Simulation summary

compound	symmetry	system	method	remark	result	experimental value
Ba2ZrSnO6	P4/mmm, No. 123	-	HSE06@PBE	-	calculated smallest direct gap 5.433 eV	BaZr0.5Sn0.5O3 (alloy, Pm-3m): band gap = 4.2 eV (UV-vis diffuse reflectance at room temperature)
Al5P3As2	R3m, No. 160	+4.5% biaxial strain in the (0001) plane	GFN1-xTB (tight binding)	-	energy relative to the unstrained cell 35.41 meV/atom; mean in-plane stress, positive in tension 5.439 GPa	-
BiSbSe3	Cc, No. 9	-	mBJ	-	hole mass (harmonic mean over directions) 0.552 m_e	-
Pt2SiGe	Pmc2_1, No. 26	on the lattice of Ni2SiGe	GGA-PBE	-	calculated band gap 0.00 eV	-
SnGe2SeTe2	Imm2, No. 44	-	GGA-PBE	-	formation energy -0.18 eV/atom	-
Sn4Si3C	P3m1, No. 156	-	GGA-PBE	-	calculated band gap 0.00 eV	-
Ag4GeSiSb4	Amm2, No. 38	-	r²SCAN	doubtful: it includes the strain energy of another functional's geometry	formation energy 0.32 eV/atom	-
Cr2ZrTiN4	Pmm2, No. 25	+1.5% uniaxial strain along [010], other dimensions held	GGA-PBE	-	density of states within about 0.2 eV of the Fermi level 0.277 states/eV per atom; spin polarisation near the Fermi level -42.70 %; largest spin moment on one atom 2.412 μB	-
KBiNb2O6	P4/mmm, No. 123	at 2.5 GPa	SCAN	-	density of states within about 0.2 eV of the Fermi level 0.419 states/eV per atom	-
ZrVIrSi2	I-4m2, No. 119	-	SevenNet-0 (machine-learned potential)	-	bulk modulus 176 GPa	-
PbSi2N4	Pm, No. 6	-	MACE-MPA-0 (machine-learned potential)	-	lowest optical phonon at the zone centre (negative if imaginary) 41.86 cm⁻¹	-
GeSi3	C2/m	-	LDA	-	lowest optical phonon at the zone centre (negative if imaginary) 93.85 cm⁻¹	-